First-principles data

ordered Ge0.75Sn0.25 in P-4m2, tetragonal, +1% equibiaxial strain in (100) by rSCAN -> V/N 26 Å³/atom
CsSb2Se4 in P-1, triclinic, (001) in-plane biaxial strain of +3%, no out-of-plane cell relaxation by r2SCAN -> hole eff. mass (directional harmonic avg.) 0.900 mₑ
LiBa3N in P63/mmc, hexagonal by optB88-vdW -> V/N 38 Å³/atom
Nb2CN in R-3m, rhombohedral, ε_[0001] = -0.8%, uniaxial by PBE -> a-axis length 3.161 Å, length of lattice vector c 15.38 Å, density ρ 7.930 g/cm3, mean nearest-neighbour distance 2.204 Å, d_min(Nb–first shell) 2.177 Å, longest Nb bond length in the first coordination shell 2.285 Å
ordered Sn0.5Si0.5C in P3m1, trigonal by HSE06@PBE -> theoretical lowest direct bandgap 2.781 eV
SbAlP2 in R3m, rhombohedral by PET-OMat-S (machine-learned potential) -> C11 90.37 GPa, C12 34.89 GPa, C13 9.70 GPa, C33 31.29 GPa, C44 -8.03 GPa
ordered Ge0.75Si0.25 in P3m1, trigonal, (0001) in-plane biaxial strain of -2.25%, no out-of-plane cell relaxation by B3PW91 -> theoretical E_gap 1.1 eV
CsTiICl2 in P4/mmm, -2.25% uniaxial strain along [100] by PBEsol -> magnetic moment per atom 0.4 μB/atom
ZrN in P63/mmc by PBE -> basal-plane ρλ 28.25 10⁻¹⁶ Ω m², ρλ figure of merit for c-axis transport 6.124 10⁻¹⁶ Ω m²
KBiO2 in R-3m, rhombohedral by PET-OMat-S (machine-learned potential) -> V/N 18 Å³/atom [measured: KBiO2 (C2/c): volume = 18.92 Å³/atom (diffraction)]
MgO in Fm-3m, +2.4% biaxial strain in the (001) plane by GLLB-SC -> hole eff. mass (directional harmonic avg.) 1.055 mₑ
Bi2InSbSe6, atomically thin sheet by PBEsol+D3 (remark: doubtful) -> conduction band minimum below the vacuum level 4.8 eV
NiAl2 in P-3m1, trigonal by MS2 (remark: doubtful) -> Fermi-surface average of vF 5.844 10⁵ m/s
Cd2HgSeTe2 in P3m1, trigonal, (0001) in-plane biaxial strain of +1.5%, no out-of-plane cell relaxation by PBEsol0 -> theoretical E_gap 0.9 eV
In2B2N3P in P3m1, on the lattice of Ga2B2N3P by rVV10 -> density of electronic states g(E) within roughly 0.2 eV on either side of the Fermi level 0.280 states/eV per atom
Hf2NiCu in Amm2, +1.6% biaxial strain in the (010) plane by PBEsol -> longest Hf bond length in the first coordination shell 2.779 Å
ordered Hf0.5Zr0.5S2 in P2/m, monoclinic, +2% equibiaxial strain in (100) by r2SCAN+rVV10 (remark: doubtful) -> conduction-band effective mass 0.69 mₑ
Tl8TeS3Se4 in P3m1 by LDA -> V/N 30 Å³/atom
wurtzite indium mononitride in P63mc, hexagonal, ε_[0001] = +3%, uniaxial by HSE06 -> theoretical lowest direct bandgap 0.224 eV [measured: unstrained InN (wurtzite, P63mc): band gap = 0.7 eV (298 K, approximate)]
WMoO6 in I4/mmm, +1.5% biaxial strain in the (100) plane, other dimensions held by LDA (remark: doubtful: the gap is so narrow that the bands may be crossed or inverted) -> theoretical E_gap 0.1 eV
thenardite (Na2SO4) in Fddd, -1.5% biaxial strain in the (001) plane by r2SCAN (remark: doubtful) -> hole eff. mass (directional harmonic avg.) 3.668 mₑ
NbSi2C2Sn in P3m1, trigonal by PET-OMAD-S (machine-learned potential) -> enthalpy of formation 0.4 eV/atom
ScNb3 in P2/m, -2% uniaxial strain along [100] by PBE -> density of electronic states g(E) within roughly 0.2 eV on either side of the Fermi level 1.300 states/eV per atom, σ (uniaxial, tension positive) -1.553 GPa
WTa3SeTe7 in Pm by r2SCAN+rVV10 -> average Ta-site bond length (8 nearest neighbors) 2.853 Å
WMoCo2Al4 in Pmm2, orthorhombic by PBE (remark: not the ground state) -> magnetic moment per atom 0.1 μB/atom
tin(II) oxide in Pmn21, orthorhombic, -2% equibiaxial strain in (010) by rVV10 -> hole eff. mass (directional harmonic avg.) 0.935 mₑ, strain energy per atom 4.124 meV atom⁻¹, average in-plane stress (tensile positive) -1.583 GPa
Ge3Sb4 in P31c, trigonal by MACE-MPA-0 (machine-learned potential) -> C44 6.59 GPa, Poisson's ratio νH in the Hill approximation 0.394, speed of sound (longitudinal, polycrystalline) 2.661 km/s, isotropic aggregate VS 1.112 km/s, elastic Debye temperature θD 118.5 K
cubic lanthanum dihydride by rev-vdW-DF2 -> V/N 15 Å³/atom [measured: volume = 15.09 Å³/atom (diffraction)]
ordered TaSi0.5Ge0.5 in Immm, orthorhombic by PBE -> enthalpy of formation -0.1 eV/atom
TaNbC in P3m1, trigonal, ε_[0001] = +1.5%, uniaxial by PW91 -> theoretical E_gap 0.0 eV
Mo2S3Se, sheet by MS2 (remark: doubtful) -> ionization energy 6.2 eV
V2Al5 in P4/mbm, +1% biaxial strain in the (001) plane, other dimensions held by rev-vdW-DF2 -> theoretical E_gap 0.0 eV